Task: estimate the LDA result for Ti4IrZn (space group P4/mmm).
Answer: formation enthalpy -0.5 eV per atom

Q: What does r2SCAN give for AlLa₃O (space group Pm3̄m, No. 221) ([110]–[001] shear strain: +1.12%)?
A: The e-ph coupling constant is 0.300 and the electronic mean free path at T = 300 K is 8.337 nm.

Task: estimate the HSE06 result for Ca₂In₂O₅ (space group I4̄2m, No. 121).
Answer: electron effective mass m* 0.34 m0

Q: What does rev-vdW-DF2 give for CoFe₂Mn (space group R3̄m, No. 166)?
A: The average DOS within approximately ±0.2 eV of the Fermi level is 1.444 states/eV per atom, the mean magnitude of the group velocity on the Fermi surface is 2.146 10⁵ m/s, the electron spin polarization in an energy window around EF is -3.05 % and the maximum local spin moment is 2.556 μ_B.

Q: What does PET-MAD-S 1.6 (machine-learned potential) give for CN₃TaZr₃ (space group Amm2, No. 38)?
A: The bulk modulus B is 229 GPa.

Q: What does HSE06+D3(BJ) give for silicon dioxide (space group P3̄m1, No. 164)?
A: The calculated direct band gap is 8.906 eV.
Measurements on SiO2 (P42/mnm) find an optical gap of 8.75 eV (single crystal, 290 K, optical absorption threshold).

Task: estimate the HSEsol result for Cu₈Mn (space group I4/mmm, No. 139) (remark: not the ground state).
Answer: atomic volume 12 Å^3/atom

Q: What does GAM give for Ag₂AlLa₃ (space group P3̄m1, No. 164)?
A: The average DOS within approximately ±0.2 eV of the Fermi level is 1.205 states/eV per atom.

Task: estimate the PBEsol result for Ta4ZrNbW2Co4 (space group Amm2) (+1.5% biaxial strain in the (001) plane) (remark: without LO-TO splitting).
Answer: highest Γ-point phonon frequency 319 cm-1

Q: What does PET-OMat-S+D3(BJ) (machine-learned potential) give for MgIn2S4 (space group I-42m)?
A: The atomic volume is 25 Å^3/atom.
Measurements on MgIn2S4 (Fd-3m) find a volume of 21.80 Å³/atom (diffraction).

Task: estimate the SCAN result for AuHfMg₂ (space group F4̄3m, No. 216) (remark: doubtful).
Answer: mean magnitude of the group velocity on the Fermi surface 5.122 10⁵ m/s

Q: What does rVV10 give for Cl₄SSc₄Se₃ (space group Fmm2, No. 42)?
A: The formation enthalpy is -2.0 eV per atom.

Q: What does TASK give for CaI₃In (space group Cmcm, No. 63)?
A: The calculated band gap is 4.4 eV.

Q: What does r2SCAN give for Sc4In3N7 (space group Immm) (remark: doubtful)?
A: The mh* (harmonic average over directions) is 0.491 m0.

Q: What does PBEsol give for Al2GeS (space group I-42d) (-1.5% biaxial strain in the (110) plane)?
A: The elastic strain energy is 4.226 meV per atom and the mean in-plane normal stress in the tension-positive convention is -2.089 GPa.

Task: estimate the r2SCAN result for In₂TiZr (space group P4mm, No. 99).
Answer: atomic volume 22 Å^3/atom

Task: estimate the HISS result for AsCuGa₂Te₂ (space group I4̄m2, No. 119).
Answer: calculated band gap 1.3 eV

Task: estimate the HSE06 result for rutile VO2 (space group P42/mnm) (at 4.5 GPa).
Answer: net magnetization 0.3 μB/atom

Q: What does HSE06 give for IrKSe₂ (space group R3̄m, No. 166)?
A: The lowest Γ-point phonon frequency excluding acoustic modes (imaginary reported as negative) is 96.71 cm-1.

Q: What does HSE06 give for YRh3P (space group I4mm)?
A: The C33 is 230.7 GPa, the C44 is 38.96 GPa, the Hill-averaged Poisson ratio is 0.383, the polycrystalline longitudinal elastic wave velocity vl is 5.203 km/s, the polycrystalline shear wave velocity is 2.265 km/s and the θD from elastic constants is 301.1 K.

Q: What does TPSS give for AlInSe₂ (space group C2/m, No. 12) (in the InAlS₂ lattice)?
A: The average DOS within approximately ±0.2 eV of the Fermi level is 0.057 states/eV per atom.

Q: What does PBEsol give for CaMgO₆Sn₂ (space group Imm2, No. 44) (remark: doubtful)?
A: The mh* (harmonic average over directions) is 1.783 m0.

Q: What does LDA give for LiZnPSe4 (space group I-4)?
A: The electron effective mass m* is 0.89 m0.

Q: What does r2SCAN+rVV10 give for NaCoF6 (space group R-3) (on the lattice of NaIrF6)?
A: The net magnetization is 0.2 μB/atom.

Q: What does r2SCAN give for Bi2As2STe5 (space group R3m) (remark: doubtful: it includes the strain energy of another functional's geometry)?
A: The formation enthalpy is -0.1 eV per atom.

Task: estimate the HSE03 result for BiInTi₆ (space group P6̄m2, No. 187).
Answer: calculated band gap 0.0 eV

Task: estimate the LDA result for AgMgSn₂Sr (space group F222, No. 22).
Answer: average DOS within approximately ±0.4 eV of the Fermi level 0.235 states/eV per atom

Q: What does r2SCAN give for Be₇CdS₅Se₃ (space group P3m1, No. 156) (biaxial ε∥ = +0.5%, (0001) plane) (remark: without LO-TO splitting)?
A: The highest Γ-point phonon frequency is 635 cm-1.

Task: estimate the r2SCAN result for Ag₄CdN₂ (space group R3̄m, No. 166).
Answer: ρ 8.091 g/cm3, mean nearest-neighbour (NN) spacing 2.277 Å, lattice parameter a 4.197 Å, unit cell dimension c 23.08 Å and d_avg (Ag site to first-shell neighbours) 2.659 Å

Task: estimate the r2SCAN result for NbTa₂W₅ (space group Pmm2, No. 25).
Answer: average DOS within approximately ±0.2 eV of the Fermi level 0.769 states/eV per atom

Q: What does r2SCAN+D3(BJ) give for Hf₂PtSSe₃Te₂ (space group Cm, No. 8) (biaxial ε∥ = +2%, (001) plane)?
A: The lowest Γ-point phonon frequency excluding acoustic modes (imaginary reported as negative) is 47.69 cm-1.

Q: What does r2SCAN give for AsAu₂PSr₂ (space group P6̄m2, No. 187)?
A: The formation enthalpy is -1.1 eV per atom.